First-principles data

Compound  Symmetry  Case  Method  Remark  Result  measured
WS2  -  sheet  r2SCAN  -  vacuum work function 5.77 eV  -
tetragonal Mn6SiSnC2  P4/mmm, no. 123  (001) in-plane biaxial strain of +2.4%  PBEsol  -  density of states within about 0.2 eV of the Fermi energy 0.747 states/eV per atom; degree of spin polarisation around EF -36.44 %; maximum spin magnetic moment on a single atom 1.093 μB; average in-plane stress (σxx + σyy)/2 (tensile > 0) 11.73 GPa  -
hexagonal W2S3Se  P-6m2, no. 187  P-6m2 ordering, 15% unlike pairs  r2SCAN+D3(BJ)  -  cell volume per atom 18.6 Å³ per atom  -
AlSb  -  -  PBE  -  cell volume per atom 30.5 Å³ per atom  volume = 28.86 Å³/atom (diffraction)
orthorhombic Pb2SnTiO6  Amm2, no. 38  (001) in-plane biaxial strain of +0.5%  r2SCAN+rVV10  -  calculated band-gap energy 2.69 eV  -
cubic NiSi2  Fm-3m, no. 225  (111) in-plane biaxial strain of +1%  GFN1-xTB (tight binding)  -  lowest q = 0 optical phonon frequency ν_opt (minus sign if imaginary) 169.2 cm-1  -
orthorhombic NbMo  Cmm2, no. 35  -  PET-OMat-S (machine-learned potential)  without LO-TO splitting  highest phonon wavenumber at q = 0 (without LO–TO splitting) 235 cm-1  -
hexagonal ZnSiN2  P-6m2, no. 187  -  r2SCAN+rVV10  -  cell volume per atom 11.7 Å³ per atom  -
trigonal MgZnTe2  P3m1, no. 156  -  PET-OMat-S+D3(BJ) (machine-learned potential)  -  cell volume per atom 30.6 Å³ per atom  -
monoclinic GeSi5N8  Pm, no. 6  (001) in-plane biaxial strain of -1.5%  PBEsol  -  cell volume per atom 10.6 Å³ per atom  -
CuPt-ordered In2PAs  -  -  PBE  without LO-TO splitting  highest phonon wavenumber at q = 0 (without LO–TO splitting) 291 cm-1  -
cubic Mn4N  Pm-3m, no. 221  -  SevenNet-l3i5 (machine-learned potential)  -  cell volume per atom 10.5 Å³ per atom  volume = 11.57 Å³/atom (diffraction)